Experiment gives TaC (Fm-3m) at ambient pressure a volume of 11.04 Å³/atom (diffraction). With DFT (PBE), we obtain for rock-salt tantalum monocarbide (space group Fm-3m) (under an applied pressure of 7.5 GPa) a volume of 11.0 Å³ per atom.

With DFT (PBEsol), we obtain for Al1 As3 Ni4 (space group P-6m2) a volume of 13.8 Å³ per atom.